With GGA-PBEsol, we obtain for neutral Ti_Al (next to 8 Al and 4 Ti) in Ti4Nb3Al9 in P4/mmm (32-site supercell, all Δμ = 0 relative to the elemental phases) an E_f of -0.76 eV.
With WC, we obtain for VTa2NbO8 in Cmm2 a calculated band gap of 0.00 eV.
With LDA, we obtain for a sheet of MgAl2H8 in P-3m1 (2 layers) a VBM depth below vacuum of 7.73 eV.
Calculations on a sheet of Hf2ZrSe3Te3 in Cm (2 layers) with r²SCAN+rVV10 yield a mean density of states in a window of roughly ±0.2 eV centred on E_F of 0.093 states/eV per atom.
With r²SCAN, we obtain for Mg4ZrSnO8 in P2/m a lattice parameter along the a axis of 5.139 angstrom, a unit-cell edge length b of 3.092 angstrom, a c-axis lattice parameter of 9.915 angstrom and a β (conventional cell) of 90.44 °.
Calculations on the phenacite-type Ge3N4(0001) surface (7.7 Å thick film) with PET-OMAD-S (machine-learned potential) yield a specific surface energy of 2.10 J m⁻².
With GGA-PBEsol, we obtain for B2 IrAl in Pm-3m a formation energy of -0.91 eV atom⁻¹. When it is measured, the formation enthalpy is -185 kJ/mol (give or take 0.018, by direct synthesis calorimetry).
With HSE06@PBE, we obtain for the vacancy-ordered double perovskite Cs2PbCl6(110) surface (7.7 Å thick film) a VBM depth below vacuum of 8.32 eV.
With HSE06@PBE, we obtain for an ultrathin sheet of BiSbTe3 in R3m (1L) a calculated band gap of 1.23 eV.
Calculations on InGaSeTe in C2 with LDA (remark: doubtful: it includes the strain energy of another functional's geometry) yield a formation energy of -0.28 eV atom⁻¹.
Calculations on the W6Mo(11-20) surface in R-3 (6.0 Å thick film) with GGA-PBE yield an average distance from each atom to its closest neighbor of 2.612 angstrom, a slab thickness between the outermost nuclei of 4.799 angstrom and a shortest interatomic contact of 2.577 angstrom.
Calculations on Mo4FeCoB4 in P4/m with LAK (remark: doubtful: it includes the strain energy of another functional's geometry) yield a formation energy of -0.34 eV atom⁻¹.
With GGA-PBEsol, we obtain for Ta substituting for Ti in TiNbSiGe in Cm (1 in 8) (remark: doubtful: it includes the strain energy of another functional's geometry) a substitution energy of 0.82 eV.
Calculations on neutral Au_P in Na4AuCuP2 in C2/m (32-site supercell, all Δμ = 0 relative to the elemental phases) with PET-OMat-S (machine-learned potential) yield an E_f of 1.59 eV.
Calculations on MgHg2N2 in P-3m1 with GGA-PBE yield a mean density of states in a window of roughly ±0.4 eV centred on E_F of 0.502 states/eV per atom.
With PBE+D3(BJ), we obtain for HfSeTe in P3m1 a volume of 26.5 Å³/atom.